As measured, Mg0.25Zn0.75O (alloy, wurtzite, P63mc) has a band gap of 3.8 eV (film, 300 K, optical absorption). With DFT-PBE, we obtain for substitutional nitrogen on the oxygen site (N$_{\mathrm{O}}$) (next to 2 Mg and 4 Zn) in MgZn$_{3}$O$_{4}$ (space group No. 221) (sublattice concentration 1/16) a calculated largest E$_{g}$ near the Fermi energy of 1.131 eV and a calculated E$_{LUMO}$ − E$_{HOMO}$ of 0.000 eV.
With RPBE, we obtain for a (100) slab of HfTiO$_{4}$ (space group No. 12) (5.0 Å slab) a calculated lowest direct band-gap energy E$_{dir}$ of 2.947 eV.
With DFT-PBE, we obtain for SiMoN$_{2}$ (space group No. 156) a length of lattice vector a of 2.895 angstrom and a unit-cell parameter c of 5.825 angstrom.
Calculations on a neutral Nb vacancy in TiNb2Al9 (space group C2/m) (36-atom cell) with DFT-PBEsol yield an electronic density of states near the Fermi level (within about 0.4 eV) of 0.302 states/eV per atom.
With DFT-r2SCAN, we obtain for substitutional niobium on the titanium site (Nb$_{\mathrm{Ti}}$) in TiSi (space group No. 65) (sublattice concentration 1/16) (remark: doubtful: it includes the strain energy of another functional's geometry) an energy of substitution of 0.46 eV.
In the lab, Bi2Te3 (R-3m) shows an ionisation energy of 5.3 eV (photoemission threshold). With HSE06@PBE, we obtain for a 2D sheet of Bi$_{2}$Te$_{3}$ (space group No. 166) (layer count 2) an ionization potential of 5.06 eV.
With revPBE, we obtain for a neutral Rb vacancy in CsRbH2 (space group R-3m) (28-atom cell, from the pure elements) (remark: doubtful: it includes the strain energy of another functional's geometry) a ΔE$_{f}$ of 2.30 eV.
With PET-OMat-S (machine-learned potential), we obtain for GaAl$_{5}$AsP$_{5}$ (space group No. 25) an E$_{f}$ of -0.57 eV/atom.